Calculated properties

alpha-Si3N4 in P31c, +4.5% biaxial strain in the (11-20) plane, other dimensions held
functional: DFT (PBEsol)
remark: doubtful: the cell isn't fully relaxed; without LO-TO splitting
maximum zone-center phonon frequency (no LO-TO splitting): 930 cm⁻¹
experiment: unstrained Si3N4 (P31c): highest zone-centre phonon = 1034 cm⁻¹ (powder, Raman spectroscopy at room temperature)

WTa2Si6 in C222
functional: r2SCAN meta-GGA
mean atomic volume: 14.0 Å^3/atom

SnZnPdSc in F-43m
functional: HSE06 hybrid DFT
C44: 47.37 GPa
Poisson's ratio (Voigt–Reuss–Hill average): 0.407

hcp Au in P6_3/mmc
functional: HISS
DOS near EF (about ±0.2 eV): 0.249 states/eV per atom

MgBaSF2 in P4mm
functional: DFT (PBEsol)
incompressibility: 59 GPa

ZnCdMg2Se4 in R3m, keeping the Mg2CdZnS4 lattice
functional: HSE06 hybrid DFT
computed minimum vertical band gap: 2.702 eV

CaSrI4 in P2/m, (100) plane strained biaxially by +2%, remaining dimensions unchanged
functional: HISS+SOC
computed minimum vertical band gap: 4.850 eV

Ni2HfCa in P4/mmm
functional: DFT (PBEsol)
intrinsic resistivity at 300 K: 13.0 uOhm cm

Ga2AlP2Bi in Imm2
functional: DFT (PBEsol)
DOS near EF (about ±0.2 eV): 0.021 states/eV per atom

Ag4CaSb2 in R-3m
functional: HSE06 hybrid DFT
lowest q = 0 optical phonon frequency ν_opt (minus sign if imaginary): 46.23 cm⁻¹

AgLiO2 in C2/m
functional: PBEsol+D3
enthalpy of formation: -0.88 eV/atom

CdZn3Mg2Se6 in P1
functional: r2SCAN meta-GGA
mean atomic volume: 24.9 Å^3/atom

TlCsO2 in R-3m
functional: DFT-LDA
remark: without LO-TO splitting
maximum zone-center phonon frequency (no LO-TO splitting): 415 cm⁻¹

PtZn2Al in Pmmn
functional: optB86b-vdW
mean atomic volume: 14.4 Å^3/atom

Ba2CuZnGa2 in P-6m2
functional: DFT (PBEsol)
mean atomic volume: 26.4 Å^3/atom

1T-TaS2, ε_[11-20] = +1.2%, uniaxial
functional: rVV10
mean atomic volume: 20.1 Å^3/atom
experiment: unstrained TaS2 (Fmm2): volume = 35.06 Å³/atom (diffraction)